crystal & symmetry & case & observed & theory & remark & result \\
\hline
Cd$_{15}$Be$_{8}$AuO$_{24}$ & P1, No. 1 & - & - & DFT-r2SCAN & - & bulk elastic modulus 127 GPa \\
NdNiAl & P$\bar{6}$2m, No. 189 & neutral nickel-site vacancy (VNi) & - & DFT-r2SCAN & 4f moments left out & total magnetic moment change ΔM upon vacancy formation 0.00 Bohr magnetons \\
stannite Cu₂HgSnTe₄ & - & - & - & DFT-r2SCAN & - & formation energy -0.19 eV per atom \\
zinc thiogallate (ZnGa$_{2}$S$_{4}$) & P$\bar{4}$2m, No. 111 & - & ZnGa2S4 (defect chalcopyrite, I-4): density = 3.8 g/cm³ (structure assignment uncertain) & r2SCAN+rVV10 & - & density ρ 3.87 g/cm³; energy above the convex hull of competing phases 7 meV atom⁻¹; cohesion energy 3.75 eV per atom \\
Ca2Ga3Si & Pmm2 & - & - & r2SCAN+rVV10 & - & magnetic moment 0.00 μB/atom \\
chalcopyrite copper indium sulfide & I$\bar{4}$2d, No. 122 & - & volume = 21.20 Å³/atom (diffraction) & r2SCAN+rVV10 & - & average volume per atom 20.9 Å3/atom \\
AgMg$_{2}$AlS$_{4}$ & I$\bar{4}$2m, No. 121 & - & - & r2SCAN+rVV10 & - & bulk elastic modulus 66 GPa \\
Ca$_{2}$GaPbN & P2$_{1}$/m, No. 11 & - & - & r2SCANh & - & density ρ 5.65 g/cm³; energy above the convex hull of competing phases 34 meV atom⁻¹ \\
α-PbO2-type manganese(II) fluoride & - & - & - & r2SCAN+U & - & magnetic moment 0.00 μB/atom \\
Y$_{4}$AsTe$_{3}$ & Cmmm, No. 65 & - & - & r2SCAN+rVV10 & - & elastic shear modulus 38 GPa; Young's modulus (Y) 97 GPa \\
cuprous oxide (Cu$_{2}$O) & Pn$\bar{3}$m, No. 224 & - & formation enthalpy = -168.6 kJ/mol (cuprite, 298 K) & r2SCAN+U & - & formation energy -0.57 eV per atom \\
Mg$_{4}$O(AsO$_{4}$)$_{2}$ & P2$_{1}$/c, No. 14 & - & - & DFT-r2SCAN & - & density ρ 3.63 g/cm³; energy above the convex hull of competing phases 24 meV atom⁻¹; cohesion energy 4.86 eV per atom \\
BaSnO$_{2}$ & C2/c, No. 15 & - & - & DD-r2SCANH with spin-orbit coupling & - & DD-r2SCANH minimum direct gap minus fundamental gap 0.07 eV \\
AgHg$_{2}$InTe$_{4}$ & I$\bar{4}$, No. 82 & - & - & r2SCAN+rVV10 & - & average volume per atom 34.1 Å3/atom \\
Ca$_{7}$Mg(O$_{2}$)$_{8}$ & P1, No. 1 & - & - & r2SCAN0 & - & average volume per atom 11.9 Å3/atom \\
ordered In$_{0.875}$Al$_{0.125}$P & F$\bar{4}$3m, No. 216 & - & - & r2SCAN+rVV10 & - & hydrogenic donor binding energy 10.1 meV; orbit radius of a donor electron in the hydrogenic model 59.4 Å; static permittivity ε$_{s}$ in the screened Coulomb potential of a point charge 12.0 \\
ordered Mg$_{0.5}$Zn$_{0.5}$O & P3m1, No. 156 & (11$\bar{2}$0)-oriented surface & - & the study of adsorption in HSE06+D4 (starting from r2SCAN's structures) & - & OH adsorption energy (HSE06+D4) 1.69 eV \\
Sr$_{3}$Pb$_{2}$Bi$_{2}$Te$_{2}$S$_{6}$ & P$\bar{3}$m1, No. 164 & - & - & r2SCAN+rVV10 & - & magnetic moment 0.00 μB/atom \\
Sr6ScAl(BO3)6 & R-3 & - & - & DFT-HSE06 & - & theoretical smallest direct band-gap energy E$_{g}$,dir 6.92 eV; theoretical E$_{g}$^SOC 6.89 eV \\
PuScB4 & P6/mmm & - & - & DFT-r2SCAN & - & magnetic moment 0.00 μB/atom \\
YVB$_{4}$ & Pbam, No. 55 & - & - & r2SCAN+rVV10 & - & bulk elastic modulus 217 GPa \\
HoY$_{3}$Fe$_{4}$Ge$_{8}$O$_{28}$ & P1, No. 1 & - & - & DFT-PBEsol & - & density ρ 5.16 g/cm³; energy above the convex hull of competing phases 77 meV atom⁻¹ \\
Zn$_{3}$BeTe$_{4}$ & I$\bar{4}$2m, No. 121 & (102)-oriented surface & - & RPBE & relaxed again to a volume 8% larger than its try's & E$_{ad}$ of H using RPBE 1.49 eV \\
VRu4Si3 & P4/mmm & (100) surface & - & RPBE & - & adsorption energy of intact H$_{2}$ (RPBE) -0.17 eV \\